First-principles data

In the lab, K2Se (Fm-3m) shows a volume of 37.69 Å³/atom (diffraction). PBEsol+D3(BJ) gives antifluorite K2Se a volume of 34.4 Å³ per atom.